Calculated properties

When manganese nickel phosphide (MnNiP) (P4/nmm) is calculated with PBEsol, the second-order elastic constant C$_{13}$ is 139.8 GPa, the second-order elastic constant C$_{33}$ is 408.9 GPa, the second-order elastic constant C$_{44}$ is 88.73 GPa, the largest local spin magnetic moment μ$_{spin}$ is 2.031 μ_B, the Poisson's ratio from the Hill-averaged bulk and shear moduli is 0.301 and the polycrystalline longitudinal sound velocity is 6.846 km s⁻¹.
When Ga$_{2}$SiSe (I$\bar{4}$2d) is calculated with PBEsol, the second-order elastic constant C$_{13}$ is 44.88 GPa, the second-order elastic constant C$_{33}$ is 96.26 GPa, the second-order elastic constant C$_{44}$ is 43.23 GPa, the Poisson's ratio from the Hill-averaged bulk and shear moduli is 0.266, the polycrystalline longitudinal sound velocity is 4.916 km s⁻¹ and the polycrystalline shear wave velocity is 2.777 km s⁻¹.
We ran PBEsol on SrGeF (R$\bar{3}$m) and found that its second-order elastic constant C$_{13}$ is 33.93 GPa, its second-order elastic constant C$_{33}$ is 95.45 GPa, its second-order elastic constant C$_{44}$ is 40.39 GPa, its Poisson's ratio from the Hill-averaged bulk and shear moduli is 0.247, its polycrystalline longitudinal sound velocity is 4.723 km s⁻¹ and its polycrystalline shear wave velocity is 2.738 km s⁻¹.
We ran PBEsol on sodium lithium tantalum sulfide (NaLiTa$_{2}$S$_{4}$) (P$\bar{3}$m1) and found that its second-order elastic constant C$_{13}$ is 41.91 GPa, its second-order elastic constant C$_{33}$ is 141.2 GPa, its second-order elastic constant C$_{44}$ is 48.34 GPa, its Poisson's ratio from the Hill-averaged bulk and shear moduli is 0.225, its polycrystalline longitudinal sound velocity is 5.045 km s⁻¹ and its polycrystalline shear wave velocity is 3.004 km s⁻¹.
We ran PBEsol on PdCuSn2 (P-3m1) and found that its second-order elastic constant C$_{13}$ is 80.60 GPa, its second-order elastic constant C$_{33}$ is 170.9 GPa, its second-order elastic constant C$_{44}$ is 62.82 GPa, its Poisson's ratio from the Hill-averaged bulk and shear moduli is 0.352, its polycrystalline longitudinal sound velocity is 4.142 km s⁻¹ and its polycrystalline shear wave velocity is 1.980 km s⁻¹.
We ran PBEsol on Mn$_{3}$Fe$_{3}$Co$_{2}$Ni$_{4}$ intermetallic (P4mm) and found that its second-order elastic constant C$_{13}$ is 176.3 GPa, its second-order elastic constant C$_{33}$ is 381.4 GPa, its second-order elastic constant C$_{44}$ is 171.1 GPa, its largest local spin magnetic moment μ$_{spin}$ is 2.505 μ_B and its Poisson's ratio from the Hill-averaged bulk and shear moduli is 0.265.
When Ga$_{4}$AlP$_{4}$As (I$\bar{4}$m2) is calculated with PBEsol, the second-order elastic constant C$_{13}$ is 59.13 GPa, the second-order elastic constant C$_{33}$ is 127.2 GPa, the second-order elastic constant C$_{44}$ is 62.52 GPa, the Poisson's ratio from the Hill-averaged bulk and shear moduli is 0.249, the estimated Vickers hardness (empirical correlation) is 7.457 GPa and the polycrystalline longitudinal sound velocity is 6.041 km s⁻¹.
When Tl$_2$LaRbBr$_6$ (R3, no. 146) is calculated with PBEsol, the second-order elastic constant C$_{13}$ is 10.87 GPa, the second-order elastic constant C$_{33}$ is 12.51 GPa, the second-order elastic constant C$_{44}$ is 4.07 GPa and the Poisson's ratio from the Hill-averaged bulk and shear moduli is 0.397.
We ran rVV10 on SnZnSSe (P3m1) and found that its second-order elastic constant C$_{13}$ is 11.80 GPa, its second-order elastic constant C$_{33}$ is 30.97 GPa, its second-order elastic constant C$_{44}$ is 6.71 GPa and its Poisson's ratio from the Hill-averaged bulk and shear moduli is 0.289.
We ran PBEsol on MoCo$_{2}$Al intermetallic (P4/mmm) and found that its second-order elastic constant C$_{13}$ is 169.8 GPa, its second-order elastic constant C$_{33}$ is 347.7 GPa, its second-order elastic constant C$_{44}$ is 178.5 GPa, its Poisson's ratio from the Hill-averaged bulk and shear moduli is 0.254, its polycrystalline longitudinal sound velocity is 7.066 km s⁻¹ and its polycrystalline shear wave velocity is 4.056 km s⁻¹.
As measured, ScCo2Sn (Fm-3m) has an ordered moment of 0.55 μB (for Co, magnetization at 5 K). When ScCo$_{2}$Sn intermetallic (P4/mmm) is calculated with r²SCAN, the second-order elastic constant C$_{13}$ is 88.76 GPa, the second-order elastic constant C$_{33}$ is 216.0 GPa, the second-order elastic constant C$_{44}$ is 81.30 GPa, the largest local spin magnetic moment μ$_{spin}$ is 0.928 μ_B, the Poisson's ratio from the Hill-averaged bulk and shear moduli is 0.256 and the polycrystalline longitudinal sound velocity is 5.550 km s⁻¹.
When Ru$_{3}$Rh$_{2}$Co$_{7}$ intermetallic (P3m1) is calculated with PBEsol, the second-order elastic constant C$_{13}$ is 145.7 GPa, the second-order elastic constant C$_{33}$ is 452.2 GPa, the second-order elastic constant C$_{44}$ is 108.8 GPa, the largest local spin magnetic moment μ$_{spin}$ is 1.736 μ_B and the Poisson's ratio from the Hill-averaged bulk and shear moduli is 0.288.
We ran PBEsol on Ru$_{3}$IrCo$_{3}$ intermetallic (P3m1) and found that its second-order elastic constant C$_{13}$ is 164.6 GPa, its second-order elastic constant C$_{33}$ is 528.9 GPa, its second-order elastic constant C$_{44}$ is 129.4 GPa, its largest local spin magnetic moment μ$_{spin}$ is 1.729 μ_B and its Poisson's ratio from the Hill-averaged bulk and shear moduli is 0.273.
We ran PBEsol on ScFe$_{3}$ intermetallic (R$\bar{3}$m) and found that its second-order elastic constant C$_{13}$ is 114.5 GPa, its second-order elastic constant C$_{33}$ is 316.6 GPa, its second-order elastic constant C$_{44}$ is 71.74 GPa, its largest local spin magnetic moment μ$_{spin}$ is 1.794 μ_B and its Poisson's ratio from the Hill-averaged bulk and shear moduli is 0.293.
We ran PBEsol on Zn$_{2}$SiO$_{4}$ (I$\bar{4}$2m) and found that its second-order elastic constant C$_{13}$ is 97.95 GPa, its second-order elastic constant C$_{33}$ is 130.1 GPa, its second-order elastic constant C$_{44}$ is 55.13 GPa, its Poisson's ratio from the Hill-averaged bulk and shear moduli is 0.352, its polycrystalline longitudinal sound velocity is 6.028 km s⁻¹ and its polycrystalline shear wave velocity is 2.879 km s⁻¹.
When ZrNbMn4 (P-3m1) is calculated with PBEsol, the second-order elastic constant C$_{13}$ is 166.8 GPa, the second-order elastic constant C$_{33}$ is 338.6 GPa, the second-order elastic constant C$_{44}$ is 56.14 GPa, the largest local spin magnetic moment μ$_{spin}$ is 0.430 μ_B, the Poisson's ratio from the Hill-averaged bulk and shear moduli is 0.381 and the polycrystalline longitudinal sound velocity is 5.963 km s⁻¹.
We ran PBEsol on Co$_{3}$Pd$_{4}$Ni intermetallic (P$\bar{6}$m2) and found that its second-order elastic constant C$_{13}$ is 139.8 GPa, its second-order elastic constant C$_{33}$ is 355.1 GPa, its second-order elastic constant C$_{44}$ is 59.20 GPa, its largest local spin magnetic moment μ$_{spin}$ is 2.028 μ_B and its Poisson's ratio from the Hill-averaged bulk and shear moduli is 0.339.
When Ni$_{3}$Pt intermetallic (P6$_{3}$/mmc) is calculated with PBEsol, the second-order elastic constant C$_{13}$ is 164.9 GPa, the second-order elastic constant C$_{33}$ is 380.1 GPa, the second-order elastic constant C$_{44}$ is 56.38 GPa, the largest local spin magnetic moment μ$_{spin}$ is 0.702 μ_B, the Poisson's ratio from the Hill-averaged bulk and shear moduli is 0.352 and the polycrystalline longitudinal sound velocity is 5.121 km s⁻¹.
We ran PBEsol on Sr$_{2}$PdAg intermetallic (P4/mmm) and found that its second-order elastic constant C$_{13}$ is 28.40 GPa, its second-order elastic constant C$_{33}$ is 60.74 GPa, its second-order elastic constant C$_{44}$ is 19.54 GPa, its Poisson's ratio from the Hill-averaged bulk and shear moduli is 0.298, its polycrystalline longitudinal sound velocity is 3.261 km s⁻¹ and its polycrystalline shear wave velocity is 1.749 km s⁻¹.
We ran PBEsol+SOC on MgTaRh$_{2}$ intermetallic (P4/mmm) and found that its second-order elastic constant C$_{13}$ is 115.0 GPa, its second-order elastic constant C$_{33}$ is 164.1 GPa, its second-order elastic constant C$_{44}$ is 79.03 GPa, its Poisson's ratio from the Hill-averaged bulk and shear moduli is 0.314, its polycrystalline longitudinal sound velocity is 4.301 km s⁻¹ and its polycrystalline shear wave velocity is 2.241 km s⁻¹.
We ran PBEsol on ScHfCu intermetallic (I4mm) and found that its second-order elastic constant C$_{13}$ is 80.23 GPa, its second-order elastic constant C$_{33}$ is 134.6 GPa, its second-order elastic constant C$_{44}$ is 52.44 GPa, its Poisson's ratio from the Hill-averaged bulk and shear moduli is 0.308, its polycrystalline longitudinal sound velocity is 4.205 km s⁻¹ and its polycrystalline shear wave velocity is 2.216 km s⁻¹.
When Li2Mg2BiAs (P-4m2) is calculated with PBEsol, the second-order elastic constant C$_{13}$ is 23.53 GPa, the second-order elastic constant C$_{33}$ is 76.22 GPa, the second-order elastic constant C$_{44}$ is 30.48 GPa and the Poisson's ratio from the Hill-averaged bulk and shear moduli is 0.213.
We ran PBEsol on Co$_{4}$Pt$_{5}$Ni$_{4}$ intermetallic (I4/m) and found that its second-order elastic constant C$_{13}$ is 202.8 GPa, its second-order elastic constant C$_{33}$ is 326.3 GPa, its second-order elastic constant C$_{44}$ is 143.1 GPa, its largest local spin magnetic moment μ$_{spin}$ is 1.867 μ_B, its Poisson's ratio from the Hill-averaged bulk and shear moduli is 0.316 and its polycrystalline longitudinal sound velocity is 5.077 km s⁻¹.
When CaAgAsO$_{4}$ (I$\bar{4}$) is calculated with PBEsol, the second-order elastic constant C$_{13}$ is 49.05 GPa, the second-order elastic constant C$_{33}$ is 45.59 GPa, the second-order elastic constant C$_{44}$ is 5.50 GPa, the Poisson's ratio from the Hill-averaged bulk and shear moduli is 0.448, the polycrystalline longitudinal sound velocity is 3.849 km s⁻¹ and the polycrystalline shear wave velocity is 1.182 km s⁻¹.
When Sc3VO6 (R-3) is calculated with PBEsol, the second-order elastic constant C$_{13}$ is 147.6 GPa, the second-order elastic constant C$_{33}$ is 243.5 GPa, the second-order elastic constant C$_{44}$ is 72.15 GPa, the largest local spin magnetic moment μ$_{spin}$ is 1.587 μ_B and the Poisson's ratio from the Hill-averaged bulk and shear moduli is 0.329.
When cobalt aluminum germanide (CoAlGe) (P4/nmm) is calculated with PBEsol, the second-order elastic constant C$_{13}$ is 86.86 GPa, the second-order elastic constant C$_{33}$ is 319.3 GPa, the second-order elastic constant C$_{44}$ is 61.05 GPa, the largest local spin magnetic moment μ$_{spin}$ is 0.412 μ_B, the Poisson's ratio from the Hill-averaged bulk and shear moduli is 0.276 and the polycrystalline longitudinal sound velocity is 6.024 km s⁻¹.
When beryllium mercury sulfide (BeHgS$_{2}$) (R3m) is calculated with PBEsol, the second-order elastic constant C$_{13}$ is 52.95 GPa, the second-order elastic constant C$_{33}$ is 169.7 GPa, the second-order elastic constant C$_{44}$ is 28.82 GPa, the Poisson's ratio from the Hill-averaged bulk and shear moduli is 0.321, the polycrystalline longitudinal sound velocity is 4.287 km s⁻¹ and the polycrystalline shear wave velocity is 2.199 km s⁻¹.
When sodium lithium silver iodide (NaLi$_{2}$AgI$_{4}$) (I$\bar{4}$2m) is calculated with PBEsol, the second-order elastic constant C$_{13}$ is 15.98 GPa, the second-order elastic constant C$_{33}$ is 19.28 GPa, the second-order elastic constant C$_{44}$ is 5.47 GPa, the Poisson's ratio from the Hill-averaged bulk and shear moduli is 0.405, the polycrystalline longitudinal sound velocity is 2.379 km s⁻¹ and the polycrystalline shear wave velocity is 0.949 km s⁻¹.
We ran PBEsol on MnIr$_{4}$ intermetallic (I4/m) (remark: not the ground state) and found that its second-order elastic constant C$_{13}$ is 208.6 GPa, its second-order elastic constant C$_{33}$ is 496.0 GPa, its second-order elastic constant C$_{44}$ is 256.9 GPa, its largest local spin magnetic moment μ$_{spin}$ is 2.052 μ_B, its Poisson's ratio from the Hill-averaged bulk and shear moduli is 0.223 and its polycrystalline longitudinal sound velocity is 5.386 km s⁻¹.
When magnesium zinc oxide (MgZn$_{6}$O$_{7}$) (R3m) is calculated with PBEsol, the second-order elastic constant C$_{13}$ is 96.31 GPa, the second-order elastic constant C$_{33}$ is 227.6 GPa, the second-order elastic constant C$_{44}$ is 34.71 GPa and the Poisson's ratio from the Hill-averaged bulk and shear moduli is 0.369.
We ran r²SCAN on Ni$_2$MnMgN (P4/mmm, no. 123) and found that its second-order elastic constant C$_{13}$ is 80.75 GPa, its second-order elastic constant C$_{33}$ is 333.4 GPa, its second-order elastic constant C$_{44}$ is 58.16 GPa, its largest local spin magnetic moment μ$_{spin}$ is 3.462 μ_B, its Poisson's ratio from the Hill-averaged bulk and shear moduli is 0.295 and its polycrystalline longitudinal sound velocity is 6.460 km s⁻¹.
When yttrium manganese iron silicide (YMnFeSi$_{2}$) (I$\bar{4}$m2) is calculated with PBEsol, the second-order elastic constant C$_{13}$ is 105.3 GPa, the second-order elastic constant C$_{33}$ is 234.7 GPa, the second-order elastic constant C$_{44}$ is 94.69 GPa, the largest local spin magnetic moment μ$_{spin}$ is 2.069 μ_B, the Poisson's ratio from the Hill-averaged bulk and shear moduli is 0.268 and the polycrystalline longitudinal sound velocity is 6.752 km s⁻¹.